With HSE, we obtain for a substitutional chlorine impurity at the selenium site (Cl_Se) in K2AgVSe4 [Fddd, No. 70] (sublattice concentration 1/16) a calculated widest band gap in the vicinity of the Fermi level of 1.904 eV, a calculated ε(lowest unoccupied) − ε(highest occupied) of 1.904 eV, a net spin magnetisation per cell of 1 μB and a max. atomic spin moment ms of 1.077 μB.
Calculations on a neutral oxygen vacancy (VO) (next to 1 As) in BaBAsO5 [P3121, No. 152] (24-site supercell) with WC yield a calculated widest band gap in the vicinity of the Fermi level of 4.012 eV and a calculated ε(lowest unoccupied) − ε(highest occupied) of 4.012 eV.
With HSE, we obtain for a substitutional aluminum impurity at the tin site (AlSn) in SnB2O3F2 [P31m, No. 157] (sublattice concentration 1/8) a calculated widest band gap in the vicinity of the Fermi level of 2.991 eV, a calculated ε(lowest unoccupied) − ε(highest occupied) of 2.991 eV, a net spin magnetisation per cell of 1 μB and a max. atomic spin moment ms of 0.194 μB. Experimentally, undoped SnB2O3F2 (P31m) has a band gap of 5.1 eV (powder, UV-vis reflectance).
Calculations on a substitutional copper impurity at the silver site (CuAg) in Mg2AgO6I [R3, No. 146] (sublattice concentration 1/4) with HSE12s+SOC yield a calculated widest band gap in the vicinity of the Fermi level of 2.051 eV and a calculated ε(lowest unoccupied) − ε(highest occupied) of 1.752 eV.
Calculations on a substitutional selenium impurity at the oxygen site (SeO) (site 2 of 5) in K2MgH4Cr2O10 [P-1, No. 2] (sublattice concentration 1/20) with HSE yield a calculated widest band gap in the vicinity of the Fermi level of 2.855 eV and a calculated ε(lowest unoccupied) − ε(highest occupied) of 2.855 eV.
With B3LYP, we obtain for a substitutional selenium impurity at the bromine site (SeBr) (4-fold site) in RbCu2Br3 [Cmcm, No. 63] (sublattice concentration 1/12) a calculated widest band gap in the vicinity of the Fermi level of 1.815 eV, a calculated ε(lowest unoccupied) − ε(highest occupied) of 1.441 eV, a net spin magnetisation per cell of 1 μB and a max. atomic spin moment ms of 0.211 μB.
Calculations on a substitutional arsenic impurity at the sulfur site (AsS) (next to 1 Mg and 3 Zn) in MgZn2S2Se [Cm, No. 8] (sublattice concentration 1/12) with HISS yield a calculated widest band gap in the vicinity of the Fermi level of 1.939 eV, a calculated ε(lowest unoccupied) − ε(highest occupied) of 1.408 eV, a net spin magnetisation per cell of 1 μB and a max. atomic spin moment ms of 0.363 μB.
Calculations on an iridium atom occupying a bismuth lattice site in trirutile MgBi2O6 (1 in 8) with r²SCANh yield a calculated widest band gap in the vicinity of the Fermi level of 0.694 eV, a calculated ε(lowest unoccupied) − ε(highest occupied) of 0.694 eV, a net spin magnetisation per cell of 2 μB and a max. atomic spin moment ms of 0.977 μB. Experiment gives undoped MgBi2O6 (trirutile, P42/mnm) a band gap of 1.66 eV (powder, UV-Vis diffuse reflectance).
Calculations on a substitutional tin impurity at the arsenic site (SnAs) in chalcopyrite MgSiAs2 (sublattice concentration 1/32) with HSE yield a calculated widest band gap in the vicinity of the Fermi level of 0.925 eV, a calculated ε(lowest unoccupied) − ε(highest occupied) of 0.925 eV, a net spin magnetisation per cell of 1 μB and a max. atomic spin moment ms of 0.202 μB. When undoped MgSiAs2 (I-42d) is measured, the band gap is 1.83 eV.
Calculations on Au substituting for Cd in zinc-blende CdSe [F-43m] (1 in 16) with SCAN+rVV10 yield a calculated widest band gap in the vicinity of the Fermi level of 0.531 eV and a calculated ε(lowest unoccupied) − ε(highest occupied) of 0.000 eV. Measurements on undoped CdSe (sphalerite, F-43m) find a band gap of 1.7 eV (300 K, direct).
Calculations on a substitutional antimony impurity at the bismuth site (SbBi) in CsBiO2 [C2/c, No. 15] (sublattice concentration 1/8) with GW (G0W0@r²SCAN) yield a calculated widest band gap in the vicinity of the Fermi level of 3.760 eV and a calculated ε(lowest unoccupied) − ε(highest occupied) of 3.760 eV.
With DD-RSH-CAM, we obtain for a substitutional niobium impurity at the bismuth site (NbBi) in Ba2BiTaO6 [R-3, No. 148] (sublattice concentration 1/4) (remark: doubtful) a calculated widest band gap in the vicinity of the Fermi level of 2.201 eV. Experiment gives Ba2BiTaO6 (R-3) a band gap of 3.2 eV (film, 40 nm, optical absorption).
Calculations on Zn7S6Te [Cm, No. 8] with revPBE0 yield a calculated widest band gap in the vicinity of the Fermi level of 2.890 eV and a calculated ε(lowest unoccupied) − ε(highest occupied) of 2.890 eV.
With N12, we obtain for Cr substituting for Sc in YScO3 [Pnma] (1 in 8) a calculated widest band gap in the vicinity of the Fermi level of 2.104 eV and a calculated ε(lowest unoccupied) − ε(highest occupied) of 2.104 eV. In the lab, YScO3 (amorphous) shows a band gap of 6.0 eV (film).
Calculations on ordered Rb0.5K1.5CuAs [Pm, No. 6] with DD-r²SCANH yield a calculated widest band gap in the vicinity of the Fermi level of 2.275 eV and a calculated ε(lowest unoccupied) − ε(highest occupied) of 2.275 eV.
Calculations on a neutral copper interstitial (Cu_i) in ordered In0.8Al0.2P0.2Sb0.8 [Cm, No. 8] (30-site supercell) with r²SCAN yield a calculated widest band gap in the vicinity of the Fermi level of 0.322 eV and a calculated ε(lowest unoccupied) − ε(highest occupied) of 0.000 eV.
With HSE, we obtain for orthorhombic CuGeO3 [Pmma, No. 51] (remark: not the ground state) a calculated widest band gap in the vicinity of the Fermi level of 3.328 eV, a calculated ε(lowest unoccupied) − ε(highest occupied) of 3.328 eV and a max. atomic spin moment ms of 0.775 μB. As measured, it has an optical gap of 3.5 eV (roughly, at an unstated temperature, from the absorption edge).
Calculations on a substitutional chlorine impurity at the sulfur site (ClS) in ordered MgS0.25Se0.75 [Pmn21, No. 31] (sublattice concentration 1/4) with r²SCAN yield a calculated widest band gap in the vicinity of the Fermi level of 3.325 eV and a calculated ε(lowest unoccupied) − ε(highest occupied) of 0.000 eV.
Calculations on Ta3N5 [Cmcm] with PBE0 yield a calculated widest band gap in the vicinity of the Fermi level of 2.967 eV and a calculated ε(lowest unoccupied) − ε(highest occupied) of 2.967 eV.
Calculations on a two-dimensional (2D) nanosheet of Ca2MnI6 with HSEsol yield a calculated widest band gap in the vicinity of the Fermi level of 4.240 eV, a calculated ε(lowest unoccupied) − ε(highest occupied) of 4.240 eV and a max. atomic spin moment ms of 4.555 μB.
Calculations on InCuFe2Se4 [I-42m] with HSE03 yield a calculated widest band gap in the vicinity of the Fermi level of 1.478 eV, a calculated ε(lowest unoccupied) − ε(highest occupied) of 1.478 eV and a max. atomic spin moment ms of 3.506 μB.
Calculations on a substitutional aluminum impurity at the boron site (AlB) in Ba2BO3Br [P-3m1, No. 164] (sublattice concentration 1/6) with HSE yield a calculated widest band gap in the vicinity of the Fermi level of 4.786 eV and a calculated ε(lowest unoccupied) − ε(highest occupied) of 4.786 eV.
With RS-DDH, we obtain for neutral yttrium on the lanthanum site (YLa) in LaYO3 [P-6m2, No. 187] (45-site supercell) a calculated widest band gap in the vicinity of the Fermi level of 4.281 eV and a calculated ε(lowest unoccupied) − ε(highest occupied) of 4.281 eV.
Calculations on a substitutional strontium impurity at the rubidium site (SrRb) in RbK2IrH6 [Fm-3m, No. 225] (sublattice concentration 1/4) with TM yield a calculated widest band gap in the vicinity of the Fermi level of 2.533 eV and a calculated ε(lowest unoccupied) − ε(highest occupied) of 0.000 eV.
Calculations on SiC [P3m1, No. 156] with DD-r²SCANH yield a calculated widest band gap in the vicinity of the Fermi level of 2.972 eV and a calculated ε(lowest unoccupied) − ε(highest occupied) of 2.972 eV. When SiC (4H, P63mc) is measured, the band gap is 3.3 eV.
Calculations on a neutral germanium vacancy (VGe) (site 1 of 7) in Ge7S2Te5 [Cm, No. 8] (56-site supercell) with GGA-PBEsol yield a calculated widest band gap in the vicinity of the Fermi level of 0.474 eV and a calculated ε(lowest unoccupied) − ε(highest occupied) of 0.000 eV.
Calculations on coesite (SiO2) with HSE yield a calculated widest band gap in the vicinity of the Fermi level of 7.662 eV and a calculated ε(lowest unoccupied) − ε(highest occupied) of 7.662 eV. In experiments on SiO2 (amorphous, fused silica), the band gap is 9.0 eV (298 K).
With r²SCAN+D3(BJ)-ATM, we obtain for a neutral sulfur vacancy (VS) in Hf3Sn2S2Se8 [P-3m1, No. 164] (45-site supercell) a calculated widest band gap in the vicinity of the Fermi level of 0.586 eV and a calculated ε(lowest unoccupied) − ε(highest occupied) of 0.586 eV.
With r²SCAN+D3(BJ)-ATM, we obtain for a substitutional thallium impurity at the silicon site (TlSi) in InSiTe3 [P-31m, No. 162] (doped with 25% thallium) (remark: doubtful: the moment doesn't fit the electron count, so bands are partly filled on this k-mesh) a calculated widest band gap in the vicinity of the Fermi level of 0.276 eV and a calculated ε(lowest unoccupied) − ε(highest occupied) of 0.000 eV.
Calculations on a substitutional bromine impurity at the chlorine site (BrCl) in Fr2AgInCl6 [Fm-3m, No. 225] (sublattice concentration 1/24) with r²SCANh yield a calculated widest band gap in the vicinity of the Fermi level of 2.292 eV and a calculated ε(lowest unoccupied) − ε(highest occupied) of 2.292 eV.
Calculations on a substitutional gold impurity at the copper site (AuCu) in stannite Cu2CdGeTe4 (sublattice concentration 1/8) with GGA-PBEsol yield a calculated widest band gap in the vicinity of the Fermi level of 0.299 eV and a calculated ε(lowest unoccupied) − ε(highest occupied) of 0.000 eV.
Calculations on RbCaCl3 [R3c, No. 161] with HSE yield a calculated widest band gap in the vicinity of the Fermi level of 6.622 eV and a calculated ε(lowest unoccupied) − ε(highest occupied) of 6.622 eV.